Computed values

| crystal | symmetry | case | method | remark | result | experiment |
|---|---|---|---|---|---|---|
| half-Heusler MnPtSn | - | - | DFT (PBEsol) | - | magnetic moment per atom 1.18 μB per atom | saturation moment per atom 1.17 μB (C1b) |
| ceria (ceric oxide) | - | - | vdW-DF3-opt2 | - | heat of formation -3.64 eV atom⁻¹ | formation enthalpy -1089 kJ/mol, or -3.7608 eV/atom (cerianite, 298.15 K) |
| tetragonal barium dioxide | I4/mmm | - | DFT (PBEsol) | - | lattice parameter a 3.773 Å; lattice constant c 6.756 Å | a = 3.806, c = 6.841 Å (C11) |
| Cu2CdSiS4 | Pmn21 | - | r2SCAN meta-GGA | - | lattice parameter a 7.617 Å; lattice parameter b 6.441 Å; lattice constant c 6.241 Å | a = 7.6, b = 6.48, c = 6.25 Å (diffraction, on the paper's own axes) |
| hexagonal phosphoric anhydride | R3c | - | SCAN | - | cell volume per atom 15.2 Å³/atom | volume 14.48 Å³/atom (diffraction) |
| haydeeite (Cl₂Cu₃H₆MgO₆) | - | - | AM05 | in its own antiferromagnetic order | magnetic moment per atom 0.00 μB per atom | - |
| hexagonal lanthanum tribromide | - | - | revPBE+D3 | - | heat of formation -2.06 eV atom⁻¹ | formation enthalpy -907.09 kJ/mol (298 K) |
| rhombohedral Zn₂SiO₄ (zinc orthosilicate) | R3̄ | - | revPBE | - | cell volume per atom 13.2 Å³/atom | volume 12.42 Å³/atom (diffraction) |
| sulvanite copper niobium selenide | - | - | SCAN | - | heat of formation -0.57 eV atom⁻¹ | - |
| L12 Pd₃Sn | Pm3̄m | - | SCAN | - | cell volume per atom 15.8 Å³/atom | volume 15.71 Å³/atom (diffraction) |
| perovskite gadolinium scandium oxide | - | geometry from r2SCAN with Grimme's D3 correction | HSE06 hybrid DFT | on the structure from r²SCAN+D3 | high-frequency dielectric constant 4.21 | - |
| chalcostibite copper antimony disulphide | - | r2SCAN+rVV10 optimized structure | r²SCAN+rVV10 with independent particles and HSE06's gap, where absorption reaches 1 per μm | by direct transitions alone, 0.11 eV above the indirect gap | theoretical optical band gap energy 1.73 eV | band gap 1.5 eV (approximate) |
| orthorhombic NiPr | Cmcm | - | AM05 | - | lattice parameter a 3.802 Å; lattice parameter b 10.546 Å; lattice constant c 4.262 Å | a = 3.831, b = 10.543, c = 4.369 Å (diffraction, on the paper's own axes) |
| orthorhombic AsCeRh | Pnma | - | HSE06+D3 | - | cell volume per atom 20.1 Å³/atom | volume 19.92 Å³/atom (diffraction) |
| monoclinic GeIn₂Li₂Se₆ | Cc | r2SCAN+rVV10 optimized structure | G0W0@r²SCAN, plus r²SCAN's shift by spin-orbit coupling | - | theoretical band gap 2.66 eV | band gap 2.3 eV (powder) |
| triclinic Cl₅Hg₇InS₆ | P1̄ | - | DFT-LDA | - | cell volume per atom 23.7 Å³/atom | volume 25.02 Å³/atom (293 K, diffraction) |